formula & theory & remark & top optical phonon [cm⁻¹] & lab value \\
\hline
zinc-blende ZnSe & PBEsol & without LO-TO splitting & 210 & highest zone-centre phonon = 205 cm⁻¹ (zinc blende, powder, 300 K, Raman scattering) \\